First-principles data

Formula & Symmetry & Case & Method & Remark & Result & experimental value \\
\hline
In6Se7 & P21/m & - & HSE06 & - & calculated smallest direct gap 0.31 eV; calculated Eg^SOC 0.30 eV & smallest direct gap = 0.81 eV (20 K, microthermoreflectance), band gap = 0.34 eV (monoclinic, In6Te7 type, indirect) \\
Nb2RuMo2Te4 & P4/m & - & r²SCAN & the magnetic order is undecided & magnetic moment per atom 0.06 μB per atom & - \\
Cu2ZrSiS5 & C2 & - & HSE06 & - & calculated band-gap energy 1.66 eV & - \\
Ag15InAl16Te8S24 & P1 & - & r²SCANh & - & calculated Eg^SOC 1.95 eV & - \\
PbGeClF3 & P213 & - & HSE06 & - & calculated band-gap energy 5.16 eV & - \\
Fe28Ga5Te8 & P4/m & - & r²SCAN & - & magnetic moment per atom 1.88 μB per atom & - \\
Sc5Ir4Ga & Cmmm & - & RPA on RPBE's orbitals, for r²SCAN's lowest face & - & surface energy in the random phase approximation 1.95 J/m² & - \\
LaNb3O9 & P-3c1 & - & r²SCAN & - & magnetic moment per atom 0.00 μB per atom & - \\
Mo3B2S9 & P-62m & (10-12)-oriented surface & r²SCAN+rVV10 & - & surface energy γ 1.25 J/m² & - \\
ordered Ta0.25Nb1.75O5 & Immm & - & r²SCAN & - & mass density 4.81 g/cm^3; E_compound − E_competing phases 13 meV per atom; cohesive energy 6.82 eV per atom & - \\
CuIn23Sb8S48 & Pm & - & HSEsol & - & calculated band-gap energy 0.84 eV & - \\
Zn15Ti16RuO48 & R3 & wavelength: 450, thickness: 1000, diameter: 30, bias: 2, gap: own, bands: semilocal & a photodiode's simulation (drift-diffusion, with r²SCANh's gap and AMSET on r²SCAN's bands) & - & photodiode f_3dB 1.17 GHz; quantum efficiency η at λ = 450 nm 100 %; bandwidth × quantum efficiency 1.17 GHz; J_sat 117.7 A/cm² & - \\
ScTaRu2 & Fm-3m & neutral vacancy on the Ta sublattice (V(Ta)), Ta-rich & r²SCAN & - & formation energy E_f 3.82 eV & - \\
KBaBiWO6 & P21/m & - & DD-r²SCANH with spin-orbit coupling & - & calculated band-gap energy 4.14 eV & - \\
Rh2InAs & P21/c & - & r²SCAN & - & compression modulus 144 GPa & - \\
Y2Ge3Te6 & C2/m & - & r²SCAN+rVV10 & - & hydrogenic donor ionization energy ED 2.3 meV; orbit radius of a donor electron in the hydrogenic model 70.7 Å; ε_static (point-charge screening) 43.2 & - \\
Cd2V2O7 & I41md & - & r²SCAN+U & - & cell volume per atom 11.4 Å3/atom & Cd2V2O7 (P-1): volume = 12.79 Å³/atom (296 K, diffraction) \\
Cu2Ti5O11 & P-1 & - & r²SCAN+U & - & mass density 3.86 g/cm^3; E_compound − E_competing phases 71 meV per atom & - \\
Mg3Cu2 & P4132 & (210) surface & r²SCAN & on (210), next to Cu & activation barrier Ea for dissociative adsorption of H2(g) calculated with the r2SCAN functional 0.21 eV; DFT-r2SCAN transition-state energy for bond cleavage in H2 0.21 eV; E_ads(dissociated H2, adjacent fragments, r2SCAN) -0.71 eV & - \\
silver iodide & F-43m & - & r²SCAN+rVV10 & - & E_f -0.25 eV per atom & formation enthalpy = -14.91 kcal/mol, or -0.3233 eV/atom (zinc blende (γ)) \\
Ba4Bi2O & I4mm & - & r²SCAN & - & mass density 6.16 g/cm^3; E_compound − E_competing phases -62 meV per atom; cohesive energy 3.93 eV per atom & - \\
lithium niobate-type zinc metagermanate & - & - & r²SCAN & - & cell volume per atom 9.5 Å3/atom & - \\
Eu4Te3 & R-3m & - & r²SCAN+rVV10 & - & compression modulus 30 GPa & - \\
CsLi2BaPt2 & P4/nmm & - & r²SCAN+rVV10 & - & compression modulus 28 GPa & - \\
PbY8Ta3O21 & C2 & (11-1)-oriented surface & r²SCAN & - & surface energy γ 1.20 J/m² & - \\
SrAu2F8 & I-4 & - & r²SCAN+rVV10 & - & modulus of rigidity (G) 10 GPa; modulus of elasticity 27 GPa & - \\
ordered Mg0.8Cd0.2Te & Cm & (010)-oriented surface, against: water & r²SCAN+rVV10 & - & ionization potential (semilocal DFT) 5.97 eV; CBM depth below vacuum (semi-local functional) 3.20 eV & - \\
RuReSiO8 & C2221 & u: 8.0, double counting: following, kelvin: 600 & r²SCAN+DMFT at 600 K with U = 8 eV, paramagnetic & - & paramagnetic DMFT band gap 0.0 eV; largest equal-time local moment along one axis in DMFT 2.36 μB & - \\
double perovskite Ba2ScNbO6 & - & - & r²SCAN & - & cell volume per atom 14.0 Å3/atom & - \\
maslovite (BiPtTe) & - & - & r²SCAN & - & magnetic moment per atom 0.00 μB per atom & - \\
Ba2Ac5As3S4 & I4/mmm & - & r²SCAN & - & mass density 6.58 g/cm^3; cohesive energy 5.13 eV per atom; total DOS at the Fermi energy 0.265 per eV per atom & - \\
ZrNb7In20 & Amm2 & - & r²SCAN & - & cell volume per atom 21.9 Å3/atom & - \\